Within DFT-PBEsol, a neutral Cd vacancy in a sheet of CdBr2 (36-atom cell) is found to have a net spin magnetization integrated over the cell of 2 μB and a highest spin moment of any atom of 0.233 μB.

Within HSE06@PBE, a sheet of 3R-molybdenum diselenide (4-layer) is found to have a calculated E_g (direct) of 1.941 eV. Measurements on bulk MoSe2 (P63/mmc) find a smallest direct gap of 1.57 eV (300 K, A exciton transition energy, exciton binding not added).

CdZnO2 [#160] was studied in HSEsol, where its calculated electronic band gap equals 1.31 eV.

Within PBE+D3(BJ), SrMgF4 (strontium magnesium fluoride) [#123] is found to have a volume per atom of 13.5 Å³/atom. Experimentally, SrMgF4 (P21) has a volume of 13.20 Å³/atom (150 K, diffraction).

The (0 0 1) facet of YNbO4 (yttrium niobate) [#4] (15.8 Å thin film) was studied in DFT-PBEsol, where its average nearest-neighbor distance ⟨d_NN⟩ equals 2.010 Å, its distance between the top and bottom atomic planes of the slab equals 14.84 Å and its shortest interatomic contact equals 1.916 Å.

Within DFT-PBEsol, a neutral Si vacancy (V_Si) (site 4 of 4) in TaSiC2 [#156] (48-atom supercell) is found to have a mean radial displacement of the defect's first coordination shell (positive outward) of 0.287 Å and a maximum host-atom displacement Δr_max of 0.337 Å.

The neutral Se self-interstitial (Se_i) in CuSe (copper(II) selenide) [#129] (32-atom supercell) was studied in optB88-vdW, where its density of states N(E) averaged over approximately E_F ± 0.4 eV equals 0.593 states/eV per atom.

B6P5As [#8] was studied in SCAN, where its calculated width of the largest electronic gap close to E_F equals 1.432 eV and its calculated gap between the highest occupied and lowest unoccupied levels equals 1.432 eV.